{"formula": "CaO₅V₂", "sg": "P2₁/m, no. 11", "case": "chlorine replacing oxygen (next to 3 V), on 1 of 20 sublattice sites", "xc": "MS-B86bl", "remark": "doubtful: it includes the strain energy of another functional's geometry", "energy of substitution [eV]": 4.14}
{"formula": "AsS₄Sc₈Se₇", "sg": "C2, no. 5", "case": "pair in the far arrangement", "xc": "SevenNet-l3i5 (machine-learned potential)", "remark": "doubtful: the cell, or its vacuum, may be too small for this result", "defect–defect interaction energy (negative if attractive) [eV]": 0.006}
{"formula": "NiS₄Ta₂", "sg": "P3̄m1, no. 164", "case": "two-dimensional crystal, 2-layer", "xc": "r²SCAN+rVV10", "remark": "doubtful", "cleaving energy [J/m^2]": 0.43}
{"formula": "PtSiY", "sg": "Pnma, no. 62", "xc": "SOGGA", "density of states within about 0.4 eV of the Fermi energy [states/eV per atom]": 0.412}
{"formula": "AlMgY₂", "sg": "P4/mmm, no. 123", "case": "neutral yttrium-on-aluminum antisite defect, 32 atoms/cell", "xc": "HSE06", "density of states within about 0.4 eV of the Fermi energy [states/eV per atom]": 0.654}
{"formula": "CoIr₈", "sg": "I4/mmm, no. 139", "case": "neutral iridium vacancy (next to 1 Co and 11 Ir), 27 atoms/cell", "xc": "PBEsol+DMFT", "max. long-lived d moment (PM state) [Bohr magnetons]": 0.482, "largest unscreened (instantaneous) d-shell local moment [Bohr magnetons]": 1.579}
{"formula": "MoTi₅", "sg": "P1̄, no. 2", "case": "neutral titanium vacancy (13-fold site), Mo-rich limit, 36-atom supercell", "xc": "r²SCAN+SOC", "remark": "doubtful: it includes the strain energy of another functional's geometry", "energy of formation [eV]": 2.62}
{"formula": "(001) AsIn surface", "sg": "P4₂/mnm, no. 136", "case": "4.3 Å thick layer", "xc": "HSE06", "ionization potential [eV]": 5.78, "lab value": "AsIn (F-43m): ionisation energy 5.3 eV (photoemission threshold)"}
{"formula": "(100) Ca₃HfN₆Zr₂ surface", "sg": "C2/m, no. 12", "case": "7.0 Å thick layer", "xc": "r2SCAN", "electron affinity χ [eV]": 2.16}
{"formula": "ZnVO3", "sg": "P-1", "case": "(001) surface, 15.0 Å film", "xc": "HSE06", "ionization potential [eV]": 6.65}
{"formula": "Cr₃ScW₂", "sg": "Cm, no. 8", "xc": "PET-OMat-S (machine-learned potential)", "formation energy [eV per atom]": 0.23}
{"formula": "AsIn₃S₃", "sg": "Cm, no. 8", "xc": "PBEsol", "remark": "without LO-TO splitting", "highest Γ-point phonon frequency [cm-1]": 336}
{"formula": "CLaO", "sg": "C2/m, no. 12", "case": "gadolinium replacing lanthanum, on 1 of 8 sublattice sites", "xc": "PBEsol", "net magnetic moment of the simulation cell (spin only) [Bohr magnetons]": 7, "maximum spin magnetic moment on a single atom [Bohr magnetons]": 6.858}
{"formula": "(100) CN₂NbTi₂ surface", "sg": "I4mm, no. 107", "case": "4.6 Å thick layer", "xc": "PET-OMat-S (machine-learned potential)", "surface energy γ [J/m^2]": 2.77}
{"formula": "La4Ag2O", "sg": "I4/mmm", "case": "(001) surface, 15.1 Å film", "xc": "PBEsol", "surface energy γ [J/m^2]": 0.74}
{"formula": "I₂Pb", "sg": "P3m1, no. 156", "case": "two-dimensional crystal, 3-layer", "xc": "r²SCAN+rVV10", "cleaving energy [J/m^2]": 0.19}
{"formula": "LuPdSn", "sg": "P31m", "case": "neutral Lu interstitial, 27-atom cell", "xc": "HSE03", "density of states within about 0.4 eV of the Fermi energy [states/eV per atom]": 0.326}
{"formula": "Sr2ZrPbO6", "sg": "P21/c", "case": "Ta substituting for Zr, 1 in 4", "xc": "HSE06", "computed largest spacing between adjacent energy levels near the Fermi level [eV]": 2.608, "computed HOMO-LUMO energy gap ΔE_HL [eV]": 0.000}
{"formula": "(110) full-Heusler NbNi₂Sn surface", "case": "10.8 Å thick layer", "xc": "PBEsol", "electron work function [eV]": 4.62}
{"formula": "Ga₂In₅P₃Sb₄", "sg": "Cm, no. 8", "case": "neutral phosphorus vacancy (site 2 of 3), 42-site supercell, all Δμ = 0 relative to the elemental phases", "xc": "r²SCAN+D3(BJ)", "energy of formation [eV]": 2.21}
{"formula": "(112̄0) AsHgP surface", "sg": "R3m, no. 160", "case": "7.0 Å thick layer", "xc": "HISS+SOC", "electron affinity χ [eV]": 4.78}
{"formula": "double perovskite AlNbO₆Sr₂", "case": "iron replacing aluminum, on 1 of 4 sublattice sites", "xc": "r2SCAN", "net magnetic moment of the simulation cell (spin only) [Bohr magnetons]": 5, "maximum spin magnetic moment on a single atom [Bohr magnetons]": 4.037}
{"formula": "Cs₂K₂PSb₃Zn₄", "sg": "Cm, no. 8", "xc": "PET-MAD-S 1.6 (machine-learned potential)", "formation energy [eV per atom]": -0.52}
{"formula": "(100) Cu₅Ge surface", "sg": "C2/m, no. 12", "case": "11.4 Å thick layer", "xc": "HSE06", "computed energy band gap [eV]": 0.00}
{"formula": "NNiOSc", "sg": "Pmmm, no. 47", "case": "neutral scandium vacancy, 32-site supercell, all Δμ = 0 relative to the elemental phases", "xc": "r²SCAN+rVV10", "remark": "doubtful: it includes the strain energy of another functional's geometry", "energy of formation [eV]": 9.92}
{"formula": "Zr6N5O", "sg": "C2/m", "xc": "PBEsol", "volume [Å^3/atom]": 11.8}
{"formula": "TiCrN", "sg": "P4/nmm", "case": "(100) surface, 7.3 Å film", "xc": "MS1", "remark": "doubtful: it includes the strain energy of another functional's geometry", "surface energy γ [J/m^2]": 2.83}
{"formula": "Sc3AsSe2", "sg": "C2/m", "xc": "PBEsol", "formation energy [eV per atom]": -1.64}
{"formula": "As₂Nb", "sg": "C2/m, no. 12", "case": "iron replacing arsenic (8-fold site), on 1 of 24 sublattice sites", "xc": "HSE06", "energy of substitution [eV]": 2.60}
{"formula": "Au₂Pd₂W", "sg": "Cm, no. 8", "xc": "rSCAN", "density of states within about 0.4 eV of the Fermi energy [states/eV per atom]": 0.587}
{"formula": "MnNi₃", "sg": "P6₃/mmc, no. 194", "xc": "r2SCAN", "density of states within about 0.4 eV of the Fermi energy [states/eV per atom]": 0.683, "spin polarisation of the electronic states near the Fermi level [%]": -46.59, "maximum spin magnetic moment on a single atom [Bohr magnetons]": 3.667, "lab value": "MnNi3 (alloy, Pm-3m): ordered moment 3.2 μB (for Mn, Neutron diffraction)"}
{"formula": "(001) AlO₆Ta₂ surface", "sg": "P4₂/mnm, no. 136", "case": "17.9 Å thick layer", "xc": "PBEsol", "surface energy γ [J/m^2]": 1.69}